Computed values

rutile GeO2 by r²SCAN (remark: doubtful: it includes the strain energy of another functional's geometry) -> formation energy -1.8 eV atom⁻¹ [expt.: formation enthalpy = -580.1 kJ/mol (298.15 K)]
Ga2PAs [Pmn21] by PET-OMAD-S (machine-learned potential) -> formation energy -0.3 eV atom⁻¹
ordered MoS1.5Se0.5 [C2/m, No. 12], atomically thin sheet, 1 layer by rev-vdW-DF2 (remark: doubtful: it includes the strain energy of another functional's geometry) -> formation energy -0.9 eV atom⁻¹
ordered In0.5Ga0.5Te [R-3m, No. 166] by GGA-PBE -> formation energy -0.3 eV atom⁻¹
BiSbTe3 [C2/m, No. 12], atomically thin sheet, 1 layer by r2SCAN+rVV10 (remark: doubtful: it includes the strain energy of another functional's geometry) -> formation energy -0.1 eV atom⁻¹
Zn2AsBr [R3m] by GGA-PBEsol (remark: doubtful: it includes the strain energy of another functional's geometry) -> formation energy -0.3 eV atom⁻¹
PdPtSn8 [C222, No. 21] by r²SCAN (remark: doubtful: it includes the strain energy of another functional's geometry) -> formation energy -0.2 eV atom⁻¹
Ag3W [Fm-3m, No. 225] by GGA-PBEsol -> formation energy 0.8 eV atom⁻¹
VMo3Te2S6 [Pm, No. 6] by vdW-DF-cx (remark: doubtful: it includes the strain energy of another functional's geometry) -> formation energy -0.8 eV atom⁻¹
NbSiC2 [P63mc] by SevenNet-l3i5 (machine-learned potential) -> formation energy 0.0 eV atom⁻¹
ordered Sn1.5Ge0.5C [P3m1, No. 156] by LDA (remark: doubtful: it includes the strain energy of another functional's geometry) -> formation energy 0.8 eV atom⁻¹
3R-NbS2 [R3m], sheet, 1 layer by GGA-PBEsol (remark: doubtful: it includes the strain energy of another functional's geometry) -> formation energy -1.1 eV atom⁻¹
2H-SnS2 by TPSS (remark: doubtful: it includes the strain energy of another functional's geometry) -> formation energy -0.4 eV atom⁻¹ [expt.: formation enthalpy = -150 kJ/mol (298 K, thermochemical tables)]
In2GaAlO6 [Cm] by GGA-PBEsol -> formation energy -2.1 eV atom⁻¹
Nb3WS5Te3 [Cm] by r2SCAN+D3(BJ) (remark: doubtful: it includes the strain energy of another functional's geometry) -> formation energy -0.9 eV atom⁻¹
Ba3TiNb2O9 [P-3m1, No. 164] by SevenNet-l3i5 (machine-learned potential) -> formation energy -2.9 eV atom⁻¹